First-principles data

With an optimally tuned hybrid with spin-orbit coupling, we obtain for wurtzite-stannite Li2CdGeS4 (based on the r2SCAN crystal structure) a calculated smallest direct gap of 4.28 eV. Experimentally, Li2CdGeS4 (Pmn21) has a band gap of 3.1 eV (powder, diffuse reflectance).
Calculations on calcium diiodide (P-3m1) (structure from r2SCAN with the rVV10 vdW correction) with G0W0@r2SCAN, plus r2SCAN's shift by spin-orbit coupling yield a calculated smallest direct gap of 6.39 eV.